Task: estimate the DFT (PBEsol) result for HfZrMoRh (P4mm).
Answer: mean ρ0 × λ over crystal directions 10.75 10⁻¹⁶ Ω m², ab-plane ρ × λ 9.969 10⁻¹⁶ Ω m², c-axis resistivity–mean free path product 12.75 10⁻¹⁶ Ω m², VRH Poisson's ratio 0.354, longitudinal sound speed in the polycrystalline material 4.797 km s⁻¹ and polycrystalline transverse sound velocity 2.283 km s⁻¹

Task: estimate the MACE-MPA-0 (machine-learned potential) result for LiIr2 (Fd-3m).
Answer: E_form 0.11 eV per atom

Task: estimate the MACE-MPA-0 (machine-learned potential) result for Mo3WIr2Cu2 (C222).
Answer: E_form 0.03 eV per atom

Q: What does PET-OMat-S+D3(BJ) (machine-learned potential) give for Ga4AlAs5 (I-4)?
A: The E_form is -0.31 eV per atom.

Q: What does MS-PBEl give for B2 RhGa (Pm-3m)?
A: The volume per atom is 13.5 A^3/atom.
Measurements on it find a volume of 13.55 Å³/atom (diffraction).

Task: estimate the DFT (LDA) result for La6As2PSb3 (C2/m) (remark: doubtful: it includes the strain energy of another functional's geometry).
Answer: E_form -1.35 eV per atom

Q: What does DFT (LDA) give for Cd2Hg3Te5 (R3m)?
A: The calculated electronic band gap is 0.00 eV.

Q: What does DFT (PBEsol) give for Na3H2F (I4/mmm)?
A: The direction-averaged optical dielectric constant is 2.679, the static refractive index n(0) averaged over directions is 1.637 and the optical birefringence (extraordinary minus ordinary) is -0.035.